First-principles data

MoPt₂Si₃ in Pmc2₁, uniaxial strain ∥ [100]: +2%; r2SCAN; density of electronic states g(E) within roughly 0.4 eV on either side of the Fermi level 0.194 states/eV per atom; strain energy per atom 4.523 meV atom⁻¹; uniaxial normal stress (compression negative) 4.813 GPa
Lu₂CoIn₃ in P6₃/mmc, ferromagnetic order; PBEsol; density of electronic states g(E) within roughly 0.4 eV on either side of the Fermi level 0.686 states/eV per atom; spin polarisation in the vicinity of the Fermi level 0.81 %; maximum local spin moment 0.158 μ_B
ordered NbS₁.₅Se₀.₅ in P-6m2, P-6m2 ordering, 15% unlike pairs; LDA (remark: doubtful); density of electronic states g(E) within roughly 0.4 eV on either side of the Fermi level 0.702 states/eV per atom
VTaC2 in P2/m; LAK; density of electronic states g(E) within roughly 0.4 eV on either side of the Fermi level 0.441 states/eV per atom
iron monoselenide in Cmme, uniaxial strain ∥ [010]: +3%; LDA; density of electronic states g(E) within roughly 0.4 eV on either side of the Fermi level 0.680 states/eV per atom; maximum local spin moment 1.202 μ_B
HfWTi₂O₈ in Pmm2; LDA; density of electronic states g(E) within roughly 0.4 eV on either side of the Fermi level 0.140 states/eV per atom
W₂NbCrN₄ in P3m1, +2% isotropic strain within the (0001) plane; r2SCAN; density of electronic states g(E) within roughly 0.4 eV on either side of the Fermi level 0.501 states/eV per atom; strain energy per atom 17.48 meV atom⁻¹; mean in-plane normal stress in the tension-positive convention 13.57 GPa
Ga2AlB3P6 in P3m1; PBE+D3; density of electronic states g(E) within roughly 0.4 eV on either side of the Fermi level 0.266 states/eV per atom
Li₂Pb₅ in P4/mbm; MS2 (remark: doubtful: the k-mesh, or the interpolation on it, may be too coarse); density of electronic states g(E) within roughly 0.4 eV on either side of the Fermi level 0.401 states/eV per atom
Nb₃CO₂ in P-3m1; RPBE; density of electronic states g(E) within roughly 0.4 eV on either side of the Fermi level 0.449 states/eV per atom
WMo₂C₃ in P-6m2; r2SCAN; density of electronic states g(E) within roughly 0.4 eV on either side of the Fermi level 0.186 states/eV per atom
Hf4S2Se3Te3 in P3m1, -2% uniaxial strain along [1-100]; PBE+D3(BJ); density of electronic states g(E) within roughly 0.4 eV on either side of the Fermi level 0.213 states/eV per atom; strain energy per atom 2.897 meV atom⁻¹; uniaxial normal stress (compression negative) -1.786 GPa
TiCrN2 in P-3m1; RPBE; density of electronic states g(E) within roughly 0.4 eV on either side of the Fermi level 0.510 states/eV per atom; spin polarisation in the vicinity of the Fermi level 29.33 %; maximum local spin moment 2.516 μ_B
Hf₄ZrTa₅Si₆ in P3, +1.2% isotropic strain within the (0001) plane; PBEsol; density of electronic states g(E) within roughly 0.4 eV on either side of the Fermi level 0.659 states/eV per atom; strain energy per atom 6.057 meV atom⁻¹; mean in-plane normal stress in the tension-positive convention 4.753 GPa
Pb₃SnNb₂O₉ in P4/mmm, same cell size and shape as Pb₃SnTi₂O₉; PBEsol; density of electronic states g(E) within roughly 0.4 eV on either side of the Fermi level 0.268 states/eV per atom
HfZrTi₂Si₈ in Cm, at 4 gigapascals; PBE; density of electronic states g(E) within roughly 0.4 eV on either side of the Fermi level 0.269 states/eV per atom
Zr4GeSb7 in Pm, -0.8% biaxial strain in the (001) plane; r2SCAN; density of electronic states g(E) within roughly 0.4 eV on either side of the Fermi level 0.260 states/eV per atom; strain energy per atom 1.909 meV atom⁻¹; mean in-plane normal stress in the tension-positive convention -1.620 GPa
PdCo in R-3m; r2SCAN (remark: not the ground state); density of electronic states g(E) within roughly 0.4 eV on either side of the Fermi level 1.207 states/eV per atom; maximum local spin moment 2.175 μ_B; vs lab value: PdCo (alloy, Fm-3m): ordered moment = 2 μB (for Co, neutron diffuse scattering)
Ti₃Ta₂Nb₃C₄ in P3m1, +3.6% isotropic strain within the (0001) plane; AM05; density of electronic states g(E) within roughly 0.4 eV on either side of the Fermi level 0.774 states/eV per atom; strain energy per atom 48.02 meV atom⁻¹; mean in-plane normal stress in the tension-positive convention 14.94 GPa
Ba₂MnCdO₄ in P4/mmm, -2.4% isotropic strain within the (001) plane; PBEsol; density of electronic states g(E) within roughly 0.4 eV on either side of the Fermi level 0.149 states/eV per atom; maximum local spin moment 2.230 μ_B; mean in-plane normal stress in the tension-positive convention -5.448 GPa
cobalt ferrite in F-43m; PBE; density of electronic states g(E) within roughly 0.4 eV on either side of the Fermi level 0.940 states/eV per atom; spin polarisation in the vicinity of the Fermi level -14.90 %; maximum local spin moment 3.551 μ_B
Zr₂TiMoS₈ in P2/m, uniaxial strain ∥ [100]: +2%; LDA; density of electronic states g(E) within roughly 0.4 eV on either side of the Fermi level 0.413 states/eV per atom
ZrTaWC3 in P-3m1, -0.8% uniaxial strain along [1-100]; rSCAN; density of electronic states g(E) within roughly 0.4 eV on either side of the Fermi level 0.306 states/eV per atom
WTiMo₂Te₈ in Pmm2, uniaxial strain ∥ [100]: +1.5%; rev-vdW-DF2; density of electronic states g(E) within roughly 0.4 eV on either side of the Fermi level 0.436 states/eV per atom; strain energy per atom 1.680 meV atom⁻¹; uniaxial normal stress (compression negative) 1.458 GPa
triiron carbide in Pnma, +1.5% isotropic strain within the (100) plane; LDA; density of electronic states g(E) within roughly 0.4 eV on either side of the Fermi level 0.820 states/eV per atom; spin polarisation in the vicinity of the Fermi level -16.56 %; maximum local spin moment 1.962 μ_B
WMoPt3Al7 in P312, -4.5% biaxial strain in the (11-20) plane, other dimensions held; r2SCAN; density of electronic states g(E) within roughly 0.4 eV on either side of the Fermi level 0.357 states/eV per atom; strain energy per atom 90.70 meV atom⁻¹; mean in-plane normal stress in the tension-positive convention -24.02 GPa
NbCoAl₂ in P4/mmm, collinear AFM, moments changing sign from one (001) plane to the next; PBEsol; density of electronic states g(E) within roughly 0.4 eV on either side of the Fermi level 0.725 states/eV per atom; maximum local spin moment 0.844 μ_B; energy difference ΔE relative to the calculation started from ferromagnetic (FM) order -5.99 meV per Co atom
RbAgF3 in Pm-3m, started as Cmmm; PBE; density of electronic states g(E) within roughly 0.4 eV on either side of the Fermi level 0.301 states/eV per atom; isotropic shear modulus μ (Hill approximation) 20.34 GPa; Hill Young's modulus E_H 54.43 GPa; elastic constant C11 94.29 GPa; elastic constant C12 37.04 GPa; elastic constant C44 16.13 GPa
V₁₃Co₃ in P4/mmm; SCAN; density of electronic states g(E) within roughly 0.4 eV on either side of the Fermi level 0.970 states/eV per atom
ZrTi₆PtSi₈ in Pm, uniaxial strain ∥ [001]: +0.75%; PBEsol; density of electronic states g(E) within roughly 0.4 eV on either side of the Fermi level 0.516 states/eV per atom; strain energy per atom 0.241 meV atom⁻¹; uniaxial normal stress (compression negative) 0.769 GPa
ScB₅P₆ in Amm2, same cell size and shape as AlB₅P₆; optB86b-vdW; density of electronic states g(E) within roughly 0.4 eV on either side of the Fermi level 0.173 states/eV per atom
ZrTi₄Nb₃N₈ in R3m, at 20 gigapascals; optB88-vdW; density of electronic states g(E) within roughly 0.4 eV on either side of the Fermi level 0.390 states/eV per atom